{"compound": "rhombohedral Li2ZrF6", "space_group": "R-3", "method": "HSE06+D3", "magnetic moment [μB/atom]": 0.00}
{"compound": "KNiFeF6", "space_group": "P312", "method": "r2SCAN+U", "remark": "the magnetic order is undecided", "magnetic moment [μB/atom]": 0.33}
{"compound": "rhombohedral Tl2SiTeO6", "space_group": "R3", "method": "r2SCAN+rVV10", "magnetic moment [μB/atom]": 0.00}
{"compound": "orthorhombic NiTa2Se5", "method": "r2SCAN+rVV10", "magnetic moment [μB/atom]": 0.00}
{"compound": "rhombohedral CsMn2Be2As3", "space_group": "R-3m", "method": "r2SCAN+rVV10", "magnetic moment [μB/atom]": 0.00}
{"compound": "CuIn2TiO6", "space_group": "Pmma", "method": "r2SCAN+U", "magnetic moment [μB/atom]": 0.00}
{"compound": "orthorhombic MnFe2B", "space_group": "Pnma", "method": "r2SCAN", "magnetic moment [μB/atom]": 1.95}
{"compound": "trigonal LaI2", "space_group": "P-3m1", "method": "vdW-DF-cx", "magnetic moment [μB/atom]": 0.00}
{"compound": "MnCoGa2", "space_group": "I4/mmm", "method": "PBE", "magnetic moment [μB/atom]": 0.00, "expt.": "MnCoGa2 (Fm-3m): saturation moment per atom = 0.335 μB (5 K, magnetometry)"}
{"compound": "tetragonal Th2GeO6", "space_group": "I41/acd", "method": "r2SCAN", "magnetic moment [μB/atom]": 0.00}
{"compound": "hexagonal TiTc3Ir3B3", "space_group": "P63mc", "method": "r2SCAN", "magnetic moment [μB/atom]": 0.00}
{"compound": "orthorhombic SiAsH", "space_group": "Pna21", "method": "r2SCAN", "magnetic moment [μB/atom]": 0.00}